Calculated properties

Measurements on SiC (27-layer polytype, R3m) find a volume of 10.34 Å³/atom (diffraction). With SevenNet-0 (machine-learned potential), we obtain for silicon carbide (space group P6̄m2, No. 187) a volume of 8.0 Å³ per atom.
With vdW-DF-C09, we obtain for CdHgSTe (space group P3m1, No. 156) (-1.5% biaxial strain in the (0001) plane) a volume of 29.5 Å³ per atom.
With optB88-vdW, we obtain for RuCoNiSi6 (space group P3m1) (+2.25% shear strain between [11-20] and [0001]) a calculated band-gap energy of 0.00 eV.
Calculations on cupric oxide (space group P4₂/mmc, No. 131) (-1.2% biaxial strain in the (001) plane) with WC yield a density of states within about 0.2 eV of the Fermi energy of 0.538 states/eV per atom, a Fermi-surface average of vF of 3.089 10⁵ m/s, a strain-induced change in total energy of 1.996 meV/atom and a mean in-plane stress σ∥ (positive = tensile) of -2.494 GPa.
With AM05, we obtain for MgZn2O3 (space group C2221) a volume of 12.0 Å³ per atom.
Calculations on AuAl5S8 (space group F-43m) with PBE+D4 yield a hole effective mass mh* harmonically averaged over directions of 0.894 m_0, a shear modulus (VRH average) of 35.82 GPa, an aggregate Young's modulus Y (VRH) of 95.56 GPa, a single-crystal elastic constant C11 of 124.5 GPa and a single-crystal elastic constant C12 of 81.65 GPa.
Calculations on InAlS₃ (space group C2/m, No. 12) with DFT (PBEsol) yield an avg. 1NN shell distance (S site) of 2.448 Å.
With DFT (PBEsol), we obtain for LiCoOSe (space group R3m) (at 6 GPa) a lowest optical-branch frequency at the BZ center (negative for an imaginary mode) of 204.2 cm-1.